{"formula": "C10H6Cl2CuI4N2", "sg": "P-1", "xc": "r2SCAN+D3(BJ)-ATM", "net moment [μB/atom]": 0.04}
{"formula": "cobalt metastannate (CoSnO3)", "sg": "R-3, #148", "case": "-2% uniaxial strain along [0001]", "xc": "LDA", "net moment [μB/atom]": 0.60}
{"formula": "TaVS4", "sg": "C2/m, #12", "xc": "vdW-DF2", "net moment [μB/atom]": 0.28}
{"formula": "Co3NiCu2", "sg": "P4mm", "case": "+1% biaxial strain in the (001) plane", "xc": "r2SCAN", "net moment [μB/atom]": 1.04}
{"formula": "MnBeSe2", "sg": "P-4m2, #115", "case": "spins 120° spiral", "xc": "HSE06", "net moment [μB/atom]": 0.00}
{"formula": "Li3CeSb2", "sg": "P-3m1, #164", "xc": "r2SCAN", "net moment [μB/atom]": 0.17}
{"formula": "NiCo6Ge", "sg": "P-6m2", "case": "-0.75% biaxial strain in the (0001) plane", "xc": "LDA", "net moment [μB/atom]": 1.06}
{"formula": "PuCo3", "sg": "R-3m, #166", "xc": "PBEsol+SOC", "remark": "doubtful: the run may have ended in a false, metastable or unconverged electronic or spin state", "net moment [μB/atom]": 0.00}
{"formula": "Sc4Mn2Fe2Si3Ge", "sg": "Pm", "case": "-1.5% biaxial strain in the (010) plane", "xc": "HSE06", "net moment [μB/atom]": 1.08}
{"formula": "BaFeGeO6", "sg": "P312, #149", "xc": "rSCAN", "net moment [μB/atom]": 0.22}
{"formula": "MnCo2Pt8", "sg": "C2/m, #12", "xc": "r2SCAN", "net moment [μB/atom]": 0.95}
{"formula": "UPt2", "sg": "Cmcm, #63", "xc": "WC", "net moment [μB/atom]": 0.37}
{"formula": "Ru2FeAl", "sg": "Fm-3m", "case": "+0.8% biaxial strain in the (110) plane", "xc": "PBEsol", "remark": "not the ground state", "net moment [μB/atom]": 0.75}
{"formula": "WMn4Al", "sg": "F-43m", "xc": "HSE06", "remark": "doubtful", "net moment [μB/atom]": 2.21}
{"formula": "wolframite nickel(II) tungstate", "case": "+3% uniaxial strain along [010]", "xc": "mBEEF", "net moment [μB/atom]": 0.33}
{"formula": "Ti4CoCu8Al3", "sg": "P4/mmm", "case": "at 4 GPa", "xc": "r2SCAN+rVV10", "net moment [μB/atom]": 0.32}
{"formula": "MgCuZn2O4", "sg": "I-42m", "case": "at 4 GPa", "xc": "r2SCAN", "net moment [μB/atom]": 0.12}
{"formula": "Na3MoO4", "sg": "I-42m, #121", "case": "on the lattice of Na3CrO4", "xc": "PBEsol", "net moment [μB/atom]": 0.12}
{"formula": "CuV3O8", "sg": "C2/m, #12", "xc": "PBEsol", "remark": "doubtful: the result may have an error that comes from the set-up or the analysis", "net moment [μB/atom]": 0.00}
{"formula": "CaSc2FeO6", "sg": "R-3, #148", "xc": "sX-LDA", "net moment [μB/atom]": 0.20}
{"formula": "manganese(II) hexafluorotitanate (MnTiF6)", "sg": "P-1, #2", "case": "-3% biaxial strain in the (010) plane, other dimensions held", "xc": "r2SCAN", "net moment [μB/atom]": 0.00}
{"formula": "VCrO2", "sg": "R-3m, #166", "case": "on the lattice of VMoO2", "xc": "PBEsol", "net moment [μB/atom]": 0.73}
{"formula": "FeNiTi2O6", "sg": "R3, #146", "xc": "SCAN+rVV10", "net moment [μB/atom]": 0.60}
{"formula": "CuMnO2", "sg": "P-1, #2", "case": "-2% biaxial strain in the (001) plane", "xc": "SCAN", "net moment [μB/atom]": 0.00}
{"formula": "Au3CoSn3", "sg": "R-3, #148", "xc": "HSE06", "net moment [μB/atom]": 0.27}
{"formula": "WFe2Zn", "sg": "P4/mmm, #123", "xc": "HSE12", "net moment [μB/atom]": 1.45}
{"formula": "ScHfCoZn", "sg": "P4mm", "case": "spins alternating (110) planes", "xc": "r2SCAN", "remark": "doubtful", "net moment [μB/atom]": 0.00}
{"formula": "L10 iron platinum", "case": "+4.5% shear strain between [110] and [001]", "xc": "revTPSS", "net moment [μB/atom]": 1.65, "expt.": "unstrained FePt (P4/mmm): net moment = 1.7 μB/atom"}
{"formula": "UPt4B", "sg": "P6/mmm, #191", "case": "+1.5% biaxial strain in the (11-20) plane, other dimensions held", "xc": "HISS", "remark": "doubtful: the cells may be in different spin or electronic states, so their differences needn't come from the stated change", "net moment [μB/atom]": 0.35}
{"formula": "HfTa2TiO8", "sg": "P2/m", "xc": "HSE06", "net moment [μB/atom]": 0.17}
{"formula": "Ba2CuFeO3S", "sg": "P4/nmm, #129", "case": "-2.4% biaxial strain in the (100) plane", "xc": "PBEsol", "net moment [μB/atom]": 0.56}
{"formula": "Ba3FeNb2O9", "sg": "P-3m1, #164", "xc": "r2SCAN+rVV10", "net moment [μB/atom]": 0.27}